When Ca3CdHg2 [No. 164] is calculated with PET-OMAD-S (machine-learned potential), the atomic volume is 26.0 A^3/atom.
When ordered Cd0.5Zn0.5Se [No. 115] is calculated with PET-MAD-S 1.6 (machine-learned potential), the atomic volume is 25.6 A^3/atom.
We ran GGA-PBE on alpha-Ti [No. 194] and found that its atomic volume is 17.3 A^3/atom. In the lab, it shows a volume of 17.66 Å³/atom (diffraction).
We ran r²SCAN on bcc Au and found that its atomic volume is 17.9 A^3/atom. Experimentally, Au (Fm-3m) has a volume of 16.96 Å³/atom (diffraction).
When rutile SnO2 [No. 136] ([001] axis strained uniaxially by -1%) is calculated with rigid-ion Morse (force field), the atomic volume is 11.9 A^3/atom. In the lab, unstrained SnO2 (P42/mnm) shows a volume of 11.91 Å³/atom (diffraction).
When NaInO2 [No. 166] is calculated with PET-OMAD-S (machine-learned potential), the atomic volume is 12.5 A^3/atom.
We ran PET-OMAD-S (machine-learned potential) on Nb3In [No. 223] and found that its atomic volume is 18.2 A^3/atom. Measurements on it find a volume of 18.64 Å³/atom (diffraction).
We ran LDA on Al2PN [R3m] and found that its atomic volume is 14.5 A^3/atom.
When NaTiS2 [No. 166] is calculated with GGA-PBEsol, the atomic volume is 17.5 A^3/atom. In experiments on NaTiS2 (R-3m), the volume is 17.87 Å³/atom (diffraction).
We ran SevenNet-l3i5 (machine-learned potential) on rutile-type RuO2 and found that its atomic volume is 10.8 A^3/atom. Experimentally, it has a volume of 10.45 Å³/atom (diffraction).
When AlB2-type TaB2 [No. 191] is calculated with PET-OMAD-S (machine-learned potential), the atomic volume is 9.0 A^3/atom. As measured, TaB2 (P6/mmm) has a volume of 8.90 Å³/atom (diffraction).
When Ta2RuAg [No. 139] is calculated with PET-OMAD-S (machine-learned potential), the atomic volume is 16.0 A^3/atom.